Computed values

Crystal	Symmetry	Case	expt.	Functional	Result
MgAl2Ga	I-4m2, No. 119	-	-	MACE-MPA-0 (machine-learned potential)	C44 17.66 GPa; Poisson's ratio νH in the Hill approximation 0.351; longitudinal sound speed in the polycrystalline material 4.946 km s⁻¹; transverse elastic wave velocity in the polycrystal 2.371 km s⁻¹; Debye temperature (elastic) 303.6 K
HP-clinoenstatite magnesium metasilicate	-	+2% biaxial strain in the (100) plane, other dimensions held	unstrained MgSiO3 (enstatite): refractive index = 1.66 (at 589 nm, single listed value)	DFT-HSE06	threshold energy for strong absorption (10 per micrometer) 7.833 eV; reflectance R at λ = 589 nm 5.518 %; n(589 nm) 1.614; extinction coefficient at 589 nm 0.000; n(193 nm) 1.785; extinction coefficient at 193 nm 0.004
Ga3Se3S	R-3m, No. 166	-	-	DFT-HSE06	computed bandgap energy 0.0 eV
ordered Hf0.5Ti1.5Ge	P-3m1, No. 164	-	-	MS-B86bl	computed bandgap energy 0.0 eV
Ca2SnO4	Pbam	+1.5% biaxial strain in the (001) plane	unstrained Ca2SnO4 (Pbam): volume = 13.02 Å³/atom (diffraction)	DFT-PBEsol	average volume per atom 13 Å3/atom
Sr2HfPtO6	Fm-3m	at 5 GPa	-	DD-RSH-CAM	computed bandgap energy 5.0 eV
TaMo2W3Al2	C2, No. 5	-1.5% biaxial strain in the (001) plane	-	DFT-r2SCAN	maximum first-shell bond length around molybdenum 3.079 Å; perpendicular strain ε⊥ along the (001) normal 0.856 %
SrB2O4	Cccm	on the lattice of CaB2O4	-	DFT-HSE06	computed min. direct gap 7.633 eV; median optical transition energy 16.32 eV
CoRh	Pnma, No. 62	-	-	DFT-PBEsol	min. optical phonon freq. at Γ (imag. as negative) 126.2 1/cm
ordered Ba0.5Sr0.5HBr2	P1, No. 1	P1 order with 50% unlike pairs	-	DFT-PBEsol	configurational energy (Pm ordering taken as zero) 4.742 meV per atom
Ti5Si	P-62m, No. 189	at 5 GPa	-	DFT-r2SCAN	ρ_calc 4.744 g/cm^3; mean nearest-neighbour (NN) spacing 2.706 Å; smallest separation between any titanium atom and another atom 2.642 Å
ordered ScAs0.5Sb0.5	R-3m, No. 166	-0.75% biaxial strain in the (10-10) plane	-	DFT-r2SCAN	c lattice constant 19.75 Å; ρ_calc 5.233 g/cm^3; mean nearest-neighbour (NN) spacing 2.791 Å; minimum distance from Sb to its nearest neighbors 2.911 Å; maximum first-shell bond length around antimony 2.919 Å; perpendicular strain ε⊥ along the (10-10) normal 0.594 %